Calculated properties

Task: estimate the mBEEF result for SrSiVBiO₈ (space group P3).
Answer: mean atomic volume 13.8 Å^3/atom

Task: estimate the PET-OMAD-S+D3(BJ) (machine-learned potential) result for K3BiAs6Se12 (space group P-3) (+2% uniaxial strain along [1-100]).
Answer: mean atomic volume 25.6 Å^3/atom

Task: estimate the SCAN result for MgZrTe₂ (space group P6₃/mmc).
Answer: mean atomic volume 25.1 Å^3/atom

Q: What does r²SCAN give for Au₃Bi (space group Pmmn)?
A: The mean atomic volume is 21.0 Å^3/atom.

Q: What does SevenNet-l3i5 (machine-learned potential) give for Nb₂CoIrPd₈ (space group P4̄m2)?
A: The mean atomic volume is 16.0 Å^3/atom.

Task: estimate the rigid-ion Morse (force field) result for zinc metasilicate (space group Cmcm).
Answer: mean atomic volume 8.6 Å^3/atom
Experimentally, ZnSiO3 (C2/c) has a volume of 11.05 Å³/atom (diffraction).

Q: What does TPSS give for beta-moly disilicide (-1.5% [112̄0] uniaxial strain)?
A: The mean atomic volume is 13.2 Å^3/atom.
Measurements on unstrained MoSi2 (I4/mmm) find a volume of 13.42 Å³/atom (diffraction).

Q: What does HSE06 give for In₄GaN₅ (space group I4/m) (+0.8% [100] uniaxial strain)?
A: The mean atomic volume is 12.0 Å^3/atom.

Q: What does PBEsol give for Ag₈Al₃Ga₃ (space group Pm) (Pm-ordered, unlike-pair fraction 29%)?
A: The mean atomic volume is 16.5 Å^3/atom.

Task: estimate the rev-vdW-DF2 result for VSn₃S₈ (space group P3m1).
Answer: mean atomic volume 21.8 Å^3/atom

Task: estimate the PBEsol result for CdZn2SeTe2 (space group P3m1) (-0.75% uniaxial strain along [11-20]).
Answer: mean atomic volume 27.8 Å^3/atom

Task: estimate the MACE-MPA-0 (machine-learned potential) result for Ni11Si5 (space group Pm-3m).
Answer: mean atomic volume 10.9 Å^3/atom

Task: estimate the vdW-DF2 result for TaS (space group P63/mmc).
Answer: mean atomic volume 16.8 Å^3/atom

Task: estimate the PBEsol result for In7P6Sb (space group R3m).
Answer: mean atomic volume 26.6 Å^3/atom

Q: What does PET-OMAD-S (machine-learned potential) give for Mg₄ZnS₅ (space group R3m)?
A: The mean atomic volume is 21.8 Å^3/atom.

Task: estimate the vdW-DF2 result for Cu2GeSe3 (space group Cc).
Answer: mean atomic volume 24.9 Å^3/atom
Experimentally, it has a volume of 21.48 Å³/atom (293 K, diffraction).

Q: What does MACE-MPA-0 (machine-learned potential) give for V₂NiRu₇Si₆ (space group Fmm2) (biaxially strained by -0.75% in the (001) plane)?
A: The mean atomic volume is 12.6 Å^3/atom.

Q: What does PBEsol give for Ni₅Co₂Sn (space group I4/mmm) (at 10 gigapascals)?
A: The mean atomic volume is 10.9 Å^3/atom.

Q: What does MS1 give for CaRh₃Ga₂ (space group P6/mmm)?
A: The mean atomic volume is 17.1 Å^3/atom.

Q: What does r²SCAN give for GaBN₂ (space group P3m1)?
A: The mean atomic volume is 8.8 Å^3/atom.

Task: estimate the PET-OMat-S (machine-learned potential) result for Sc₄AgNi₂Mg (space group R3̄m).
Answer: mean atomic volume 18.5 Å^3/atom

Q: What does r²SCAN give for CdOsH₆ (space group R3̄)?
A: The mean atomic volume is 8.2 Å^3/atom.

Task: estimate the r²SCAN result for C15 LaFe₂ (space group Fd3̄m).
Answer: mean atomic volume 18.0 Å^3/atom

Q: What does PBEsol give for RbKC₂O₂ (space group Cmcm) (+1.5% [010] uniaxial strain)?
A: The mean atomic volume is 17.4 Å^3/atom.